{"formula": "Mg2Pt5Ge", "sg": "Cmmm", "case": "(221) surface", "xc": "r2SCAN", "adsorption energy of whole H2O in r2SCAN [eV]": -0.85}
{"formula": "α-Al2O3", "sg": "R-3c", "case": "no spin", "xc": "r2SCAN", "volume [Å³/atom]": 8.5, "lab value": "Al2O3 (R-3c): volume = 8.47 Å³/atom (300 K, diffraction)"}
{"formula": "magnesium mercury cadmium oxide (MgHg₈Cd₇O₁₆)", "sg": "#12", "xc": "HSE06", "volume [Å³/atom]": 16.2}
{"formula": "yttrium nickel antimonide (Y₁₂Ni₆Sb)", "sg": "#204", "xc": "r2SCAN", "formation energy [eV/atom]": -0.41}
{"formula": "LiWO3", "sg": "R3c", "xc": "r2SCAN+rVV10", "formation energy [eV/atom]": -2.31}
{"formula": "titanium niobium molybdenum oxide (Ti₆Nb₁₇MoO₃₆)", "sg": "#1", "xc": "r2SCAN", "shear modulus [GPa]": 80, "Young's modulus [GPa]": 206}
{"formula": "TiV3O4", "sg": "Pm-3m", "case": "no spin", "xc": "r2SCAN", "formation energy [eV/atom]": -1.87}
{"formula": "Pu-Ir compound Pu₅Ir₃", "sg": "#140", "xc": "r2SCAN", "volume [Å³/atom]": 22.4, "lab value": "volume = 21.39 Å³/atom (diffraction)"}